Q: What does DFT-PBEsol give for the (010) surface of monoclinic Nb2Te3 (niobium telluride) (P2_1/m) (slab thickness = 5.4 Å)?
A: The ionization energy is 4.82 eV.

Q: What does DFT-HSE06 give for monoclinic In3Bi3Te5Se (Cm)?
A: The mean electron mass is 0.15 m_e.

Q: What does DFT-PBEsol give for CsCl-type SmTl?
A: The lattice constant a is 3.874 Å, the density is 10.13 g/cm³, the mean distance to the nearest neighbour is 3.355 Å and the shortest distance between two atoms is 3.355 Å.
When SmTl (Pm-3m) is measured, a = 3.83 Å (diffraction).

Q: What does DFT-PBEsol give for the (100) surface of monoclinic PtTe5 (platinum telluride) (P2/m) (slab thickness = 10.2 Å)?
A: The work function is 4.68 eV.

Q: What does DFT-HSE06 give for the (010) surface of orthorhombic AgCu5 intermetallic (Amm2) (slab thickness = 6.6 Å)?
A: The calculated band gap is 0.00 eV.

Task: estimate the HISS result for monoclinic AgBi2Se3Cl(010) (P2_1/m) (slab thickness = 4.1 Å).
Answer: calculated band gap 2.43 eV

Task: estimate the OFR2 result for a vanadium substitutional on phosphorus in orthorhombic Ag3PS4 (Pmn2_1) (1 in every 4 substituted) (remark: doubtful: it includes the strain energy of another functional's geometry).
Answer: substitution energy -1.79 eV

Task: estimate the DFT-HSE06 result for the (100) surface of Hf3Te (I-4) (11.1 Å film) (remark: doubtful: it includes the strain energy of another functional's geometry).
Answer: surface energy 1.70 J/m2

Q: What does DFT-r2SCAN give for tetragonal LaIr2GaGe (lanthanum iridium gallium germanide) (P4/nmm)?
A: The volume is 18.7 Å³/atom.

Q: What does r2SCAN+D3(BJ) give for a phosphorus substitutional on sulfur (site 2 of 3) in orthorhombic MoVS3Se (Pmm2) (1 in every 12 substituted)?
A: The lattice constant a is 3.236 Å, the lattice constant b is 12.11 Å, the lattice constant c is 5.617 Å, the mean distance from the doped site to its 3 nearest neighbours is 2.284 Å and the change in volume per atom is 1.594 %.

Q: What does DFT-r2SCAN give for the (110) surface of tetragonal Sc5Ag4Al intermetallic (P4/mmm) (slab thickness = 7.2 Å)?
A: The mean distance to the nearest neighbour is 2.873 Å, the distance between the film's outermost nuclei is 5.017 Å and the shortest distance between two atoms is 2.778 Å.

Task: estimate the HSE03 result for a bismuth substitutional on antimony in tetragonal YZrSb (yttrium zirconium antimonide) (I4/mmm) (1 in every 10 substituted).
Answer: density of states within about 0.4 eV of the Fermi level 0.853 states/eV per atom

Task: estimate the TM result for a tin substitutional on hafnium in CdI2-type HfTe2 (1 in every 9 substituted) (remark: doubtful: it includes the strain energy of another functional's geometry).
Answer: substitution energy 2.43 eV

Q: What does r2SCAN+rVV10 give for the (010) surface of monoclinic ScCoTiSi2 (scandium cobalt titanium silicide) (C2/m) (slab thickness = 3.9 Å)?
A: The work function is 4.18 eV.

Task: estimate the DFT-r2SCAN result for a neutral manganese monovacancy in orthorhombic MnCrAlO4 (manganese chromium aluminum oxide) (Imma) (28-site supercell) (remark: doubtful: the moment doesn't fit the electron count, so bands are partly filled on this k-mesh).
Answer: net spin moment of the cell 4.218 μB and largest spin moment on one atom 4.138 μB

Task: estimate the DFT-r2SCAN result for the (110) surface of cubic RuSn intermetallic (Pm-3m) (slab thickness = 13.6 Å).
Answer: surface energy 1.03 J/m2

Task: estimate the DFT-r2SCAN result for rhombohedral ZnAlAsSe (R3m).
Answer: hole mass (harmonic mean over directions) 0.283 m_e

Q: What does N12 give for neutral interstitial lutetium in cubic LuF3 (lutetium fluoride) (Pm-3m) (32-site supercell)?
A: The calculated widest gap near the Fermi level is 4.361 eV and the calculated gap between filled and empty levels is 0.114 eV.

Task: estimate the HSEsol result for neutral interstitial chromium in tetragonal CrSnO4 (chromium tin oxide) (I-4m2) (30-site supercell).
Answer: net spin moment of the cell 16 μB and largest spin moment on one atom 2.481 μB

Task: estimate the HSE12+SOC result for the (11-20) surface of trigonal CsHgBiF6 (cesium mercury bismuth fluoride) (P312) (slab thickness = 12.5 Å).
Answer: calculated band gap 5.45 eV

Task: estimate the DFT-PBEsol result for a germanium substitutional on aluminum in tetragonal LaGa2Al2 intermetallic (I4/mmm) (x_Ge = 25%).
Answer: density of states within about 0.4 eV of the Fermi level 0.448 states/eV per atom

Q: What does PET-OMat-S (machine-learned potential) give for the (10-10) surface of hexagonal Sc6Zr2Ag intermetallic (P-62m) (slab thickness = 21.8 Å)?
A: The surface energy is 1.32 J/m2.

Q: What does DFT-r2SCAN give for a lanthanum substitutional on tantalum (6-fold site) in epsilon-TaN (P-62m) (1 in every 18 substituted)?
A: The lattice constant a is 5.256 Å, the lattice constant c is 2.952 Å, the mean distance from the doped site to its 6 nearest neighbours is 2.365 Å and the change in volume per atom is 3.626 %.

Task: estimate the MACE-MPA-0 (machine-learned potential) result for the (100) surface of tetragonal CaRh2GaSi (calcium rhodium gallium silicide) (P4/nmm) (slab thickness = 4.1 Å).
Answer: surface energy 1.18 J/m2